Ga<sub>2</sub>Ge<sub>2</sub>O<sub>7</sub> (Fd-3m) by HSE06@PBE -> theoretical E<sub>g</sub> (direct) 2.287 eV
O<sub>6</sub>SnSr<sub>2</sub>Zr (P4/m), -0.5% biaxial strain parallel to (110) by HSE06@PBE -> theoretical E<sub>g</sub> (direct) 5.764 eV
BZO (BaZrO<sub>3</sub>) (P4mm), lattice fixed to that of BaTiO<sub>3</sub> by GW (G0W0 from PBE) -> theoretical E<sub>g</sub> (direct) 4.877 eV [measured: unstrained BaZrO3 (cubic perovskite, Pm-3m): smallest direct gap 5.3 eV (Gamma-Gamma)]
Sb2ScAlO6 (C2/m), on the lattice of Sb2FeAlO6 by PW91 -> theoretical E<sub>g</sub> (direct) 1.306 eV
Ba<sub>2</sub>O<sub>6</sub>PbZr (P4/mmm) by DFT-PBEsol -> theoretical E<sub>g</sub> (direct) 1.901 eV
anatase hafnium dioxide by PBE0+D3(BJ)-ATM -> theoretical E<sub>g</sub> (direct) 7.192 eV [measured: HfO2 (phase not stated): smallest direct gap 5.9 eV]
Ge2SiN4 (Cc), -1.5% biaxial strain in the (001) plane by PBE+D3(BJ) -> theoretical E<sub>g</sub> (direct) 2.744 eV
ordered In<sub>1.5</sub>Ga<sub>0.5</sub>O<sub>3</sub> (R3) by HSE06@PBE -> theoretical E<sub>g</sub> (direct) 3.039 eV
LaLuNb<sub>2</sub>O<sub>8</sub> (C2) by DFT (LDA) -> theoretical E<sub>g</sub> (direct) 3.666 eV
HfSe2, sheet, +1.6% biaxial strain in its plane by HSE06@PBE -> theoretical E<sub>g</sub> (direct) 2.466 eV
O<sub>6</sub>RbSn<sub>2</sub>Y (I-42m) by DFT (LDA) -> theoretical E<sub>g</sub> (direct) 1.190 eV
ordered In<sub>0.75</sub>Ga<sub>0.25</sub>Se<sub>0.5</sub>S<sub>0.5</sub> (R3m), +2.4% (0001) biaxial strain, out-of-plane dimension fixed by r2SCAN+D3(BJ) -> theoretical E<sub>g</sub> (direct) 0.614 eV
tausonite (strontium titanium oxide), -4.5% (001) biaxial strain, out-of-plane dimension fixed by DFT-PBE -> theoretical E<sub>g</sub> (direct) 2.233 eV [measured: unstrained SrTiO3 (Pm-3m): smallest direct gap 3.74 eV (photoelectrolysis quantum efficiency)]
AlGa<sub>4</sub>InN<sub>6</sub> (Cm), +2% biaxial strain parallel to (010) by HSE06@PBE -> theoretical E<sub>g</sub> (direct) 2.430 eV
ordered Ge<sub>1.5</sub>Si<sub>1.5</sub>N<sub>4</sub> (P-6), -3% biaxial strain parallel to (0001) by DFT-r2SCAN -> theoretical E<sub>g</sub> (direct) 4.088 eV
ordered In<sub>0.25</sub>Ga<sub>0.25</sub>Al<sub>0.5</sub>N (I-4), uniaxial [100] strain of -2.4% by DFT (LDA) -> theoretical E<sub>g</sub> (direct) 2.220 eV
ordered Cd<sub>0.25</sub>Hg<sub>0.25</sub>Zn<sub>0.5</sub>S (P3m1) by GW (G0W0 from PBE) -> theoretical E<sub>g</sub> (direct) 1.484 eV
carbon (C) (Ia-3), +2.4% biaxial strain parallel to (110) by GW (G0W0 from PBE) -> theoretical E<sub>g</sub> (direct) 3.724 eV [measured: unstrained C (diamond, Fd-3m): smallest direct gap 7.5 eV (approximate)]
ordered GaSb<sub>0.25</sub>As<sub>0.5</sub>P<sub>0.25</sub> (P-42m), +2% biaxial strain parallel to (001) by LAK -> theoretical E<sub>g</sub> (direct) 0.436 eV
Hf3SSe5 (R3), -1% biaxial strain in the (0001) plane by r2SCAN+D3(BJ) -> theoretical E<sub>g</sub> (direct) 1.535 eV
MgZnO2 (R-3m), -2.4% uniaxial strain along [1-100] by HSE06@PBE -> theoretical E<sub>g</sub> (direct) 4.827 eV [measured: MgZnO2 (alloy, P63mc): band gap 4.5 eV (film)]
GeHfO<sub>8</sub>Sn<sub>2</sub> (Cm) by DFT (LDA) -> theoretical E<sub>g</sub> (direct) 2.032 eV
zincblende tin monocarbide, uniaxial [110] strain of +1.6% by DFT-PBEsol -> theoretical E<sub>g</sub> (direct) 0.693 eV
ordered Mg<sub>0.25</sub>Cd<sub>0.5</sub>Zn<sub>0.25</sub>Se (P3m1) by PBE0 -> theoretical E<sub>g</sub> (direct) 2.657 eV
N<sub>8</sub>Si<sub>3</sub>Zr<sub>3</sub> (C2) by DFT-PBE -> theoretical E<sub>g</sub> (direct) 1.619 eV
zinc telluride (ZnTe) (P6<sub>3</sub>mc) by GLLB-SC -> theoretical E<sub>g</sub> (direct) 2.104 eV [measured: ZnTe (F-43m): band gap 2.26 eV]
Li<sub>2</sub>O<sub>6</sub>SnW (R3) by HSE06@PBE -> theoretical E<sub>g</sub> (direct) 4.772 eV
vacancy-ordered double perovskite caesium hexachloroplumbate(IV) by PBE0@PBE -> theoretical E<sub>g</sub> (direct) 3.281 eV
AlLa<sub>2</sub>O<sub>6</sub>Sc (R-3) by DFT-HSE06 -> theoretical E<sub>g</sub> (direct) 6.225 eV
GaIn<sub>3</sub>N<sub>6</sub>Sc<sub>2</sub> (Cm) by optB88-vdW -> theoretical E<sub>g</sub> (direct) 1.135 eV
GaIn<sub>2</sub>N<sub>4</sub>Y (Pm) by DFT-r2SCAN -> theoretical E<sub>g</sub> (direct) 1.076 eV
Pb3Tl2O5F2 (I4/mmm) by DFT-HSE06 -> theoretical E<sub>g</sub> (direct) 2.342 eV